Computed values

[CHGNet 0.3.0 (machine-learned potential)] orthorhombic Nb3TiO8 [No. 71]: volume = 11.9 Å³/atom
[PET-OMat-S (machine-learned potential)] cubic BAs [F-43m]: volume = 14.0 Å³/atom [measured: volume 13.63 Å³/atom (diffraction)]
[DFT (PBE)] tetragonal BiIn [No. 129], +1.5% biaxial strain in the (001) plane: volume = 31.3 Å³/atom [measured: unstrained BiIn (P4/nmm): volume 29.88 Å³/atom (diffraction)]
[DFT (r2SCAN)] hcp Sc: volume = 25.0 Å³/atom [measured: volume 24.97 Å³/atom (diffraction)]
[DFT (PBE)] Zn6WO8 [Fm-3m], at 2 GPa: volume = 11.3 Å³/atom
[DFT (PBE)] SiSn [Pm-3m]: volume = 21.6 Å³/atom
[DFT (PBEsol)] orthorhombic SnPb2Se3 [No. 47]: volume = 24.8 Å³/atom
[DFT (PBE)] RuCrN2 [P3m1]: volume = 11.0 Å³/atom
[GFN1-xTB (tight binding)] wurtzite InAs [P63mc], -1.5% biaxial strain in the (0001) plane: volume = 27.6 Å³/atom [measured: unstrained InAs (F-43m): volume 27.79 Å³/atom (diffraction)]
[DFT (r2SCAN)] monoclinic Cu2AgGe [No. 6], -3% uniaxial strain along [010]: volume = 14.2 Å³/atom
[SevenNet-0 (machine-learned potential)] SrCaTi2O6 [I-42m]: volume = 11.9 Å³/atom
[rigid-ion Morse (force field)] calcio-olivine (Ca2SiO4), -1.5% biaxial strain in the (001) plane: volume = 13.6 Å³/atom [measured: unstrained Ca2SiO4 (Pnma): volume 14.02 Å³/atom (diffraction)]
[DFT (r2SCAN)] rhombohedral InSc4N5 [No. 166]: volume = 11.7 Å³/atom
[DFT (LDA)] Sn2PtS4Se2 [P3m1], at 2 GPa: volume = 20.0 Å³/atom
[DFT (LDA)] rhombohedral VTaLiNaO6 [No. 146], +1.2% biaxial strain in the (11-20) plane: volume = 10.4 Å³/atom
[DFT (LDA)] trigonal Sn2Se3Te [No. 164]: volume = 26.3 Å³/atom
[DFT (PBEsol)] WC-type NbN: volume = 10.7 Å³/atom [measured: volume 10.44 Å³/atom (diffraction)]
[DFT (PBE)] CoPt [Pm-3m]: volume = 13.6 Å³/atom [measured: CoPt (P4/mmm): volume 13.34 Å³/atom (diffraction)]
[DFT (PBEsol)] V2O4Se [C2/m], at 6 GPa: volume = 16.8 Å³/atom
[MACE-MPA-0 (machine-learned potential)] monoclinic SnHfSi2O8 [No. 6]: volume = 10.2 Å³/atom
[DFT (PBEsol)] cubic Pb2SSe [No. 227]: volume = 27.0 Å³/atom
[DFT (PBE)] rhombohedral NbFe3Li3O8 [No. 166]: volume = 10.4 Å³/atom
[DFT (LDA)] orthorhombic WGe2SiO8 [No. 71]: volume = 9.5 Å³/atom
[DFT (PBE)] beta-Co: volume = 11.0 Å³/atom [measured: volume 11.13 Å³/atom (291 K, diffraction)]